First-principles data

PET-OMat-S (machine-learned potential) gives AlNiZn [#74] (at 3 GPa) a volume of 13.1 Å³/atom.

PET-OMAD-S (machine-learned potential) predicts that GeSn [#166] has a volume of 28.8 Å³/atom.

GGA-PBE predicts that Cd4S3Te [#38] (+3% biaxial strain in the (010) plane) has a volume of 29.4 Å³/atom.

PBE+D3(BJ) gives AgO2Sb [#99] a volume of 14.7 Å³/atom.

PET-OMat-S (machine-learned potential) predicts that GaInO4Zn [#160] has a volume of 12.2 Å³/atom.

GGA-PBEsol predicts that CuNaO [#139] has a volume of 15.0 Å³/atom. Experiment gives it a volume of 15.27 Å³/atom (diffraction).

GGA-PBEsol gives LuAgSe2 [P212121] (+2.4% uniaxial strain along [100]) a volume of 23.1 Å³/atom.

r²SCAN gives CsCl-type PdMg [Pm-3m] a volume of 15.6 Å³/atom. In experiments on it, the volume is 15.19 Å³/atom (diffraction).

r²SCAN gives GaInSe3 [#194] a volume of 24.9 Å³/atom.

WC predicts that InN2Sc [#166] (+2.4% biaxial strain in the (0001) plane) has a volume of 12.4 Å³/atom.

MACE-MPA-0 (machine-learned potential) predicts that Zr2Mo5CrN8 [P2/m] (at 3 GPa) has a volume of 10.4 Å³/atom.

GGA-PBEsol predicts that Ag2CoSn [#6] has a volume of 16.4 Å³/atom.